With DFT (LDA), we obtain for trigonal Sn2GeSeTe2 (space group P3m1) (+0.5% equibiaxial strain in (0001)) (remark: doubtful: the gap is so narrow that the bands may be inverted) an electron band mass of 0.11 m₀.

With DFT-r2SCAN, we obtain for akimotoite (MgSiO3) (+3% equibiaxial strain in (0001)) a strain perpendicular to the (0001) plane of -1.239 %.

With HSE06@PBE, we obtain for orthorhombic Ge4SSe3 (space group Pmc21) (-1% [100] uniaxial strain) a calculated direct band gap of 1.472 eV.

With DFT-PBEsol, we obtain for trigonal NbTaCN (space group P3m1) (-1.2% equibiaxial strain in (0001)) a DOS near EF (about ±0.2 eV) of 0.368 states/eV per atom, an average vF of 4.697 10⁵ m/s, an E_strained − E_unstrained of 6.881 meV atom⁻¹ and a half-trace of the in-plane stress tensor (compression negative) of -8.933 GPa.

With DFT-PBEsol, we obtain for orthorhombic InBa2SbSe5 (space group Cmc21) (+2.25% [001] uniaxial strain) an E_strained − E_unstrained of 1.500 meV atom⁻¹ and a σ (uniaxial, tension positive) of 0.747 GPa.

Calculations on rhombohedral Cd2AsBr (space group R3m) with PET-OMat-S+D3(BJ) (machine-learned potential) yield an E_f of -0.33 eV per atom.

Calculations on WP2 (space group C2/m) (-1.5% biaxial strain in the (001) plane) with PET-OMat-S (machine-learned potential) yield a mean atomic volume of 14.6 Å^3/atom. In experiments on unstrained WP2 (C2/m), the volume is 14.60 Å³/atom (diffraction).

Calculations on Ti4W2AlSn (space group R-3m) with optB86b-vdW yield an E_f of -0.23 eV per atom.

Calculations on hexagonal Co3Nb3Ge2Si (space group P-62m) with DFT-PBEsol yield a mass per unit volume of 8.560 g/cm^3, an average nearest-neighbor distance of 2.440 angstrom, an a-axis length of 6.198 angstrom, a length of lattice vector c of 3.667 angstrom and an average nearest-neighbor distance at the 15-coordinate Nb site of 2.878 angstrom.

Calculations on orthorhombic TaYBa2F12 (space group C222) (uniaxial ε_[010] = +2%, ε⊥ = 0) with DFT-PBEsol yield a calculated direct band gap of 4.725 eV.

Calculations on monoclinic MoSnS4 (space group P21/m) (-1% equibiaxial strain in (001)) with RPBE yield a DOS near EF (about ±0.4 eV) of 0.238 states/eV per atom.

Calculations on tetragonal LiKTe (space group P4/nmm) (-1.5% equibiaxial strain in (001)) with rev-vdW-DF2 yield an electron band mass of 0.21 m₀.

Calculations on trigonal Ga4TeSe2S (space group P3m1) (+3% equibiaxial strain in (0001)) with PBE+D3(BJ) yield an E_strained − E_unstrained of 13.09 meV atom⁻¹ and a half-trace of the in-plane stress tensor (compression negative) of 2.727 GPa.

With r2SCAN+rVV10, we obtain for cubic Ag3Al (space group Pm-3m) a DOS near EF (about ±0.2 eV) of 0.286 states/eV per atom and an average vF of 12.46 10⁵ m/s.

Calculations on monoclinic AgSbCl4 (space group C2/m) (+3% equibiaxial strain in (100)) with PBE+D3(BJ) yield a longest Cl–X distance (X = first-shell neighbor) of 2.985 angstrom and a strain perpendicular to the (100) plane of -3.132 %.

Calculations on PdNiAs (space group P-62m) with DFT-PBE yield a mean atomic volume of 14.2 Å^3/atom.

With MACE-MPA-0 (machine-learned potential), we obtain for trigonal Sn7Ge3Si2 (space group P3m1) an E_f of 0.09 eV per atom.

Calculations on Ru3Pt (space group Pm-3m) with LAK yield a DOS near EF (about ±0.2 eV) of 1.018 states/eV per atom and an average vF of 5.991 10⁵ m/s.

Calculations on LiGeNO (space group Pca21) with MACE-MPA-0 (machine-learned potential) yield an E_f of -1.26 eV per atom.

With DFT-PBEsol, we obtain for tetragonal HfSiO4 (space group I-4m2) a mean atomic volume of 11.3 Å^3/atom. When HfSiO4 (I41/amd) is measured, the volume is 10.73 Å³/atom (diffraction).

With DFT-PBE, we obtain for monoclinic Ni2PtTiSi4 (space group Pm) a distance from nickel to the closest atom in its first coordination shell of 2.282 angstrom and a longest Ni–X distance (X = first-shell neighbor) of 2.721 angstrom.

Calculations on cubic TlO4Cl (space group F-43m) (+2.25% (110) biaxial strain, out-of-plane dimension fixed) with DFT-PBE yield an E_strained − E_unstrained of 0.472 meV atom⁻¹ and a half-trace of the in-plane stress tensor (compression negative) of 0.494 GPa.

With DFT-r2SCAN, we obtain for monoclinic Pt7IrSi8 (space group Pm) (-1.5% equibiaxial strain in (100)) a calculated bandgap energy of 0.00 eV.

Calculations on monoclinic GaIn2NAs2 (space group Cm) with PET-OMat-S (machine-learned potential) yield a mean atomic volume of 22.4 Å^3/atom.

Calculations on cubic ScTlK2Br6 (space group Fm-3m) (P = 2 GPa) with DFT-PBE yield an electron band mass of 1.05 m₀.

With DFT-PBEsol, we obtain for cubic GdS (space group Fm-3m) (+3% (11-20) biaxial strain, out-of-plane dimension fixed) (remark: doubtful) a DOS near EF (about ±0.4 eV) of 1.045 states/eV per atom.

Calculations on BiFe2AlO6 (space group R3) (+3.6% shear strain between [1-100] and [0001]) with DFT (LDA) yield a calculated direct band gap of 0.664 eV.

With DFT (LDA), we obtain for HfPd2Te4Se2 (space group P3m1) (+0.8% biaxial strain in the (0001) plane) a DOS near EF (about ±0.2 eV) of 0.480 states/eV per atom.

Calculations on hexagonal ZnPbS2 (space group P63mc) with r2SCAN+rVV10 yield an E_f of -0.76 eV per atom.

With DFT (LDA), we obtain for PbCd3Se4 (space group Cm) (-1.2% biaxial strain in the (100) plane) an E_strained − E_unstrained of 2.101 meV atom⁻¹ and a half-trace of the in-plane stress tensor (compression negative) of -0.885 GPa.

With GW (G₀W₀@PBE), we obtain for 3R-WS2 (space group R3m) a calculated bandgap energy of 1.44 eV. In experiments on it, the optical gap is 2.07 eV (3R).

With PET-MAD-S 1.6 (machine-learned potential), we obtain for a two-dimensional structure of TaSe2 (-1% in-plane uniaxial strain perpendicular to the shortest lattice vector) a wavenumber of the lowest-lying optical phonon at the Brillouin zone centre (negative if imaginary) of 126.8 cm^-1.